DFT results

Cs3GaF6 [I4/m] by r2SCAN meta-GGA -> formation enthalpy -3.0 eV/atom
Li5Bi6 [Immm] by DFT (PBE) -> calculated density 7.73 g/cm³, decomposition energy (negative if stable) 19 meV/atom, E_coh 2.44 eV/atom, electronic DOS g(EF) 0.38 per eV per atom
LiSbS2 [C2/c] by r2SCAN+rVV10 -> static dielectric constant κ 63
Cs2SrTa2O7 [P-1] by r2SCAN meta-GGA -> magnetic moment 0.0 μB/atom
Li2Ni2IrSi [P-3m1] by DFT (PBE) -> magnetic moment 0.0 μB/atom
Li5Zn4Si4 [R3m] by r2SCAN+rVV10 -> magnetic moment 0.0 μB/atom
Li2Ba2SiH2 [P-3m1] by HSE06+D3 -> cell volume per atom 20 Å³ per atom
Mg2BeP2 [P3m1] by r2SCAN meta-GGA -> cell volume per atom 18 Å³ per atom
zavaritskite (BiOF) [P4/nmm] by HSE06 hybrid DFT -> cell volume per atom 15 Å³ per atom [measured: volume = 14.66 Å³/atom (diffraction)]
triclinic MoO3·H2O by r2SCAN+rVV10 -> ω_max(Γ) without LO-TO splitting 3643 1/cm, position of the strongest Raman peak between 120 and 400 cm⁻¹ 227 1/cm, absolute Raman efficiency of the dominant line in the 120–400 cm⁻¹ window 201.2 10⁻⁹ per cm and steradian, total Raman scattering efficiency in the 120–400 cm⁻¹ range (excluding LO modes) 754.6 10⁻⁹ per cm and steradian, peak area of the strongest Raman mode in the 120–400 cm⁻¹ region normalized to the area of the entire spectrum 9 %
ZrVGa [Cmcm] by r2SCAN meta-GGA -> magnetic moment 0.0 μB/atom
RbF3 [R-3m] by r2SCAN meta-GGA -> pressure dependence of the mean index of refraction d⟨n⟩/dP 22.58 10⁻³ per GPa, largest stress-optical coefficient 39.63 per TPa, maximum acousto-optical figure of merit n⁶p²/(ρv³) for longitudinal sound waves 52.76 10⁻¹⁵ s³/kg, max. Brillouin FOM (n⁷p²/ρv) 541.5 10⁻⁹ m² s/kg